Calculated properties

Formula, Symmetry, Case, Functional, Remark, Result, observed
CsHgInCl6(11-20) surface, P312, slab thickness = 13.5 Å, HSE06 hybrid DFT, -, electron affinity 3.87 eV, -
ZrSi, C2/c, -, mBEEF, -, DOS near EF (about ±0.4 eV) 0.334 states/eV per atom, -
In5P3Sb2, C2, -, HISS+SOC, -, theoretical Eg (direct) 0.969 eV; hole effective mass (harmonic mean over directions) 0.134 m_0, -
V3Mn2ReCo3Pt3, P-1, -, vdW-DF2, doubtful: it includes the strain energy of another functional's geometry, formation energy per atom -0.23 eV/atom, -
LiFeSn2O6(001) surface, C2/c, slab thickness = 11.0 Å, TASK, not the ground state, highest spin magnetic moment among all atomic sites 4.201 μ_B, -
zinc-blende GaSb, -, "Zr_Ga, site fraction 1/16", GGA-PBEsol, "doubtful: the moment doesn't fit the electron count, so bands are partly filled on this k-mesh", net spin magnetization integrated over the cell 0.780 μ_B; highest spin magnetic moment among all atomic sites 0.392 μ_B, -
VSiTe, P4/nmm, "I_Te, site fraction 1/8", optB88-vdW, -, DOS near EF (about ±0.4 eV) 0.620 states/eV per atom, -
Ga2Al5P4As3, R3m, "neutral v_Al (site 1 of 5), pure-element reservoirs, 42-atom supercell", GAM, doubtful: it includes the strain energy of another functional's geometry, ΔEf 3.86 eV, -
CrB-type YGe(100) surface, Cmcm, slab thickness = 6.4 Å, optPBE-vdW, doubtful: it includes the strain energy of another functional's geometry, surface formation energy 1.60 J m-2, -
KCuS, Pnma, -, r2SCAN+D3(BJ)-ATM, -, formation energy per atom -0.88 eV/atom, -
TaTi5In2, I4/mmm, -, SG4, -, DOS near EF (about ±0.4 eV) 1.296 states/eV per atom; mixing energy relative to Ti3In and Ta3In in the P4/mmm structure -48.31 meV per atom, -
PdTeSe, P21/m, "(010) surface, 11.7 Å film", r2SCAN+SOC, -, DOS near EF (about ±0.2 eV) 0.459 states/eV per atom, -
Hf4Bi2SbP, P-3m1, "Zr_Hf (3-fold site), dopant: Zr, 25%", r2SCAN meta-GGA, -, DOS near EF (about ±0.4 eV) 0.307 states/eV per atom, -
SrHfO3, R-3, "neutral Li_i, supercell of 30 atoms", WC, "doubtful: the k-mesh, or the interpolation on it, may be too coarse", net spin magnetization integrated over the cell 0.125 μ_B; highest spin magnetic moment among all atomic sites 0.005 μ_B, -
K2BaCuN6O12, Fmmm, "neutral v_N (site 2 of 3), supercell of 44 atoms", GGA-PBEsol, -, DOS near EF (about ±0.4 eV) 0.167 states/eV per atom; spin polarization near the Fermi level -26.09 %; net spin magnetization integrated over the cell 2.993 μ_B; highest spin magnetic moment among all atomic sites 0.481 μ_B, -
Cs2Cd2SnTe4(010) surface, C2/m, slab thickness = 7.0 Å, r2SCAN meta-GGA, -, E_vac − E_VBM 3.15 eV, -
Pd2AuGa2, P4/mbm, "Zn_Au, site fraction 1/6", HSE06 hybrid DFT, doubtful: it includes the strain energy of another functional's geometry, substitutional energy -0.05 eV, -
TaFe2Pt(100) surface, I-4m2, slab thickness = 3.7 Å, optB88-vdW, doubtful: it includes the strain energy of another functional's geometry, surface formation energy 2.86 J m-2, -
Nb3Ru4Cu(100) surface, I4/mmm, slab thickness = 6.6 Å, PET-MAD-S 1.6 (machine-learned potential), -, surface formation energy 2.52 J m-2, -
Mg2Rh3In(110) surface, P4/mmm, slab thickness = 8.9 Å, r2SCAN meta-GGA, -, work function 4.38 eV, -
CsC2N5, C2/c, "Al_C (2-fold site), site fraction 1/8", HSE06 hybrid DFT, doubtful: it includes the strain energy of another functional's geometry, substitutional energy 2.26 eV, -
ZrNi5As, P4/mmm, "neutral v_As, pure-element reservoirs, 28-atom supercell", optB86b-vdW, doubtful: it includes the strain energy of another functional's geometry, ΔEf 1.94 eV, -
CsInBr3(10-10) surface, R-3, slab thickness = 4.7 Å, HISS, -, E_vac − E_VBM 5.99 eV, -
BN, P-6m2, "Au_B (site 1 of 2), dopant: Au, 3.12%", HSE06 hybrid DFT, -, theoretical largest spacing between adjacent energy levels near the Fermi level 2.526 eV; theoretical gap between the highest occupied and lowest unoccupied levels 1.955 eV, undoped BN (P-6m2): optical gap 6.04 eV (deep-UV cryogenic micro-photoluminescence of the exciton)
HfCoAl2, P4/mmm, "neutral Co_i, supercell of 32 atoms", r2SCAN meta-GGA, -, DOS near EF (about ±0.4 eV) 0.459 states/eV per atom; spin polarization near the Fermi level -11.98 %; highest spin magnetic moment among all atomic sites 1.173 μ_B, -
Cu5Al, P-62m, "(10-10) surface, 11.5 Å film", HSE06 hybrid DFT, doubtful, work function 4.28 eV, -
RbLi2BiCl6, R-3, "Pb_Bi, site fraction 1/4", B1WC, -, theoretical largest spacing between adjacent energy levels near the Fermi level 3.168 eV; theoretical gap between the highest occupied and lowest unoccupied levels 1.085 eV; net spin magnetization integrated over the cell 1 μ_B; highest spin magnetic moment among all atomic sites 0.236 μ_B, -
SrNi2Sb2(100) surface, P4/nmm, slab thickness = 4.5 Å, HSE06 hybrid DFT, -, DOS near EF (about ±0.2 eV) 0.572 states/eV per atom, -
β-LiSn, I41/amd, -, HSE06 hybrid DFT, doubtful: it includes the strain energy of another functional's geometry, formation energy per atom -0.32 eV/atom, LiSn (ζ): formation enthalpy -70.2 kJ/mol
Sc2Ir6B, Fm-3m, "Y_Sc, site fraction 1/8", GGA-PBEsol, doubtful, DOS near EF (about ±0.4 eV) 0.457 states/eV per atom, -
L12 VPd3, -, -, SevenNet-0 (machine-learned potential), -, atomic volume 14.9 Å^3/atom, VPd3 (I4/mmm): volume 14.34 Å³/atom (diffraction)
LaIrIn4, Pmma, "neutral v_Ir, pure-element reservoirs, 24-atom supercell", MACE-MPA-0 (machine-learned potential), -, ΔEf 1.03 eV, -